Calculated properties

Q: What does r²SCAN+rVV10 give for SnPbSi2O8 (C2/m)?
A: The energy of formation is -2.04 eV/atom.

Task: estimate the SevenNet-0 (machine-learned potential) result for BaBiS$_{3}$ (Imma).
Answer: lowest optical phonon at the zone centre (negative if imaginary) -39.65 cm⁻¹

Task: estimate the GGA-PBEsol result for Al2BAs2Sb (Imm2).
Answer: hole mass (harmonic mean over directions) 0.213 m_e, shear modulus (Hill average) 47.85 GPa, Young's modulus (Hill average) 119.6 GPa, Poisson's ratio (Hill average) 0.250 and Vickers hardness (empirical estimate) 7.226 GPa

Task: estimate the OFR2 result for Hf$_{5}$GaN$_{4}$ (I4/m) (6 GPa).
Answer: density of states within about 0.2 eV of the Fermi level 0.294 states/eV per atom

Q: What does HSE give for La$_{4}$SiSeS$_{2}$ (P2/m)?
A: The density of states within about 0.2 eV of the Fermi level is 0.332 states/eV per atom.

Q: What does HSE06+BSE give for TiSnO$_{4}$ (I$\bar{4}$m2) (+4.5% (001) biaxial strain, out-of-plane dimension fixed)?
A: The binding energy of the lowest direct exciton is 0.712 eV, the energy of the lowest bright exciton is 3.238 eV and the refractive index at 589 nm with excitons is 2.370.

Task: estimate the GGA-PBEsol result for cubic AlAs (under uniaxial strain of -1.5% in the [110] direction).
Answer: lowest optical phonon at the zone centre (negative if imaginary) 353.8 cm⁻¹, mean electronic relative permittivity 9.485 and long-wavelength refractive index (mean over directions) 3.080
As measured, unstrained AlAs (sphalerite, F-43m) has a refractive index of 3.2 (at 540 nm). As measured, unstrained AlAs (zinc-blende, F-43m) has an electronic permittivity of 8.2.

Task: estimate the LDA result for NaCaCoH$_{6}$ (F$\bar{4}$3m).
Answer: shear modulus (Hill average) 35.69 GPa, Young's modulus (Hill average) 87.04 GPa, elastic constant C11 98.40 GPa, elastic constant C12 28.35 GPa and elastic constant C44 36.14 GPa

Task: estimate the GGA-PBEsol result for NaAgGa2S4 (I-42m) (remark: doubtful).
Answer: hole mass (harmonic mean over directions) 0.974 m_e

Task: estimate the GGA-PBEsol result for LiNa$_{2}$CuO$_{2}$ (I4/mmm).
Answer: calculated smallest direct gap 1.957 eV

Task: estimate the GGA-PBEsol result for B$_{3}$N$_{2}$P (I$\bar{4}$m2) (6 GPa).
Answer: lowest optical phonon at the zone centre (negative if imaginary) 349.4 cm⁻¹

Task: estimate the DD-r²SCANH result for CsCl$_{3}$ (R$\bar{3}$m).
Answer: calculated smallest direct gap 6.636 eV

Task: estimate the r²SCAN-L result for PtCu$_{3}$ (Pm$\bar{3}$m).
Answer: density of states within about 0.2 eV of the Fermi level 0.465 states/eV per atom and mean Fermi velocity 5.752 10⁵ m/s

Task: estimate the GGA-PBEsol result for CsInC$_{2}$S$_{6}$ (R$\bar{3}$).
Answer: elastic constant C13 14.30 GPa, elastic constant C33 37.36 GPa, elastic constant C44 4.87 GPa, Poisson's ratio (Hill average) 0.313, longitudinal speed of sound in a polycrystal 3.531 km/s and transverse speed of sound in a polycrystal 1.842 km/s

Q: What does HSE12s give for Hf$_{3}$TaN$_{4}$ (P$\bar{6}$m2)?
A: The volume is 11.2 Å³/atom.

Q: What does LDA give for Zr$_{2}$Te (P6$_{3}$/mmc)?
A: The volume is 22.9 Å³/atom.

Q: What does r²SCAN give for Sn$_{3}$C (Imm2)?
A: The energy of formation is 0.55 eV/atom.

Task: estimate the optB88-vdW result for hexagonal-diamond Ge (P6$_{3}$/mmc).
Answer: volume 24.3 Å³/atom
In experiments on Ge (Fd-3m), the volume is 22.64 Å³/atom (298 K, diffraction).

Task: estimate the LDA result for ordered Mg$_{0.5}$Cd$_{0.5}$At$_{2}$ (I4$_{1}$/a).
Answer: mean electron mass 0.14 m_e

Task: estimate the HSE result for Pb$_{3}$HgS$_{3}$Te (Pmm2).
Answer: volume 28.7 Å³/atom

Q: What does r²SCAN+D3(BJ) give for Hf$_{4}$O$_{2}$AsTe (P$\bar{6}$m2)?
A: The density of states within about 0.2 eV of the Fermi level is 0.551 states/eV per atom.

Q: What does r²SCAN give for Cu3Au-type VPt$_{3}$ (under uniaxial strain of +2% in the [111] direction) (remark: doubtful)?
A: The mean Fermi velocity is 2.927 10⁵ m/s.

Q: What does MACE-MPA-0 (machine-learned potential) give for Ba4S3Te (Pmmm)?
A: The energy of formation is -1.97 eV/atom.

Q: What does rVV10 give for ordered La$_{2}$Te$_{0.5}$Se$_{1.5}$S (Pm) (remark: doubtful)?
A: The mean electron mass is 0.75 m_e.